| crystal | symmetry | case | method | remark | result | experiment |
|---|---|---|---|---|---|---|
| trigonal ordered Mg0.5Zn0.5O | #156 | under biaxial strain of +1% in the (10-10) plane | PBE+D3 | doubtful | directionally averaged hole effective mass (harmonic mean) 0.760 m₀ | - |
| monoclinic Cd2Au3 | #12 | under uniaxial strain of -1% in the [010] direction | GGA-PBEsol | - | cell parameter a 9.214 Å; b-axis length 4.106 Å; cell length c 6.543 Å; density 15.11 g cm⁻³; mean nearest-neighbour distance 2.884 Å; shortest center-to-vertex distance in the Cd coordination polyhedron 2.882 Å | - |
| hexagonal Ba3SeTe2 | #187 | - | GGA-PBEsol | - | B0 34 GPa | - |
| SnSe | - | two-dimensional crystal, in-plane εxx = εyy = -1% | HSE06@PBE | - | calculated direct gap Eg,dir 1.302 eV | - |
| monoclinic Pb2SbTaS6 | #12 | - | SevenNet-l3i5 (machine-learned potential) | - | shear modulus (VRH average) 12.73 GPa; Hill Young's modulus EH 35.36 GPa; νH 0.389; isotropic aggregate VP 3.404 km s⁻¹; isotropic aggregate VS 1.453 km s⁻¹; θD from the mean sound velocity 167.1 K | - |
| Au3In4Sn | P4mm | - | PBE+D3 | doubtful: it includes the strain energy of another functional's geometry | E_f -0.1 eV atom⁻¹ | - |
| tetragonal AlSb | #119 | - | GGA-PBEsol | - | cell parameter a 5.426 Å; cell length c 3.090 Å; density 5.430 g cm⁻³; mean nearest-neighbour distance 2.821 Å; shortest interatomic distance involving Al 2.821 Å | AlSb (F-43m): density 4.26 g/cm³ (300 K) |
| monoclinic CoLiF4 | #14 | under uniaxial strain of -2% in the [100] direction | PBE0 | not the ground state | calculated VBM–CBM gap 4.7 eV | - |
| triclinic In2Sc2YN5 | #1 | - | PBE0+D3(BJ)-ATM | doubtful: it includes the strain energy of another functional's geometry | energy relative to the C2/m ordering 6.906 meV per atom | - |
| trigonal HgMnS2 | #156 | - | GGA-PBE | not the ground state; doubtful | DOS near EF (about ±0.2 eV) 0.030 states/eV per atom; spin polarization around the Fermi energy 7.59 % | - |
| trigonal LiSbO2 | #156 | - | r2SCAN+D3(BJ) | doubtful: it relaxed to a cell whose proportions differ from the given one's by over 8% | E_f -1.5 eV atom⁻¹ | - |
| hexagonal GaInSeTe | #187 | - | PBE+D3 | doubtful | shear modulus (VRH average) 14.32 GPa; Hill Young's modulus EH 36.51 GPa; elastic stiffness coefficient c11 63.10 GPa; elastic stiffness coefficient c12 19.11 GPa; elastic stiffness coefficient c13 11.54 GPa; elastic stiffness coefficient c33 40.31 GPa | - |
| CdZn3 | Pmm2 | - | GGA-PBE | - | longest center-to-vertex distance in the Zn coordination polyhedron 3.343 Å | - |
| zinc-blende CuO | - | under 1 GPa | MACE-MPA-0 (machine-learned potential) | - | atomic volume 12 Å³ per atom | CuO (C2/c) at ambient pressure: volume 10.11 Å³/atom (diffraction) |
| triclinic Gd2NBr3 | #2 | - | PBE+U | - | largest atomic spin magnetic moment 6.860 μ_B | - |
| rhombohedral Na6CTe | #166 | - | TPSS | - | DOS near EF (about ±0.2 eV) 0.386 states/eV per atom | - |
| orthorhombic Mo3NbSe8 | #25 | under biaxial strain of -2.25% in the (001) plane | r2SCAN+D3(BJ) | - | longest center-to-vertex distance in the Mo coordination polyhedron 2.539 Å; strain component in the direction normal to (001) 0.772 % | - |
| orthorhombic ZrGeO4 | #65 | - | GGA-PBE | - | B0 199 GPa | ZrGeO4 (I41/a): bulk modulus 238 GPa (high-pressure angle-dispersive powder X-ray diffraction) |
| NiBr2 | - | two-dimensional crystal | PW91+U | - | CBM depth below vacuum 4.5 eV | - |
| monoclinic TaInAs2Cl2 | #6 | under biaxial strain of +1.6% in the (001) plane | PBE+D3(BJ) | - | atomic volume 26 Å³ per atom | - |
| Al5PAs4 | R3m | - | r²SCAN | - | atomic volume 22 Å³ per atom | - |
| orthorhombic AlPd4TiI2 | #44 | under biaxial strain of +1.2% in the (001) plane | PBE+D3(BJ) | - | atomic volume 20 Å³ per atom | - |
| triclinic V2NbTaO8 | #2 | treated as non-magnetic | r²SCAN | - | calculated VBM–CBM gap 0.0 eV | - |
| trigonal S | #154 | - | GW (G0W0@PBE) | - | calculated direct gap Eg,dir 3.463 eV | - |
| 1T-TiSe2 | P-3m1 | at 1 GPa | vdW-DF-C09 | - | lowest optical phonon frequency at Γ (imaginary shown as negative) 143.8 cm-1 | - |
| C14 Mn2Zr | #194 | - | GGA-PBEsol | - | atomic volume 14 Å³ per atom | - |
| hexagonal WN | #186 | - | SCAN | doubtful | mean carrier speed at the Fermi energy 4.080 10⁵ m/s | - |
| monoclinic SrBaTe2O6 | #6 | under biaxial strain of +3% in the (001) plane, other dimensions fixed | SevenNet-l3i5+D3(BJ) (machine-learned potential) | - | strain energy Es 10.92 meV per atom; average in-plane stress (tensile positive) 2.989 GPa | - |
| tetragonal InLiCs2Cl6 | #123 | under uniaxial strain of +2.4% in the [110] direction | GGA-PBEsol | - | strain energy Es 1.828 meV per atom; longitudinal stress in uniaxial tension (+) or compression (−) 0.905 GPa | - |
| IrPtNi2Si4 | Pm | -1% biaxial strain in the (100) plane | MACE-MPA-0 (machine-learned potential) | - | strain energy Es 2.276 meV per atom; average in-plane stress (tensile positive) -2.694 GPa | - |
| monoclinic PbLi2O3 | #15 | - | GGA-PBEsol | - | average of the 6 shortest interatomic distances from the Pb site 2.178 Å | - |
| tetragonal ordered Hf0.25Zr0.75O2 | #115 | under biaxial strain of +0.75% in the (001) plane | GGA-PBE | - | strain energy Es 2.010 meV per atom; average in-plane stress (tensile positive) 3.928 GPa | - |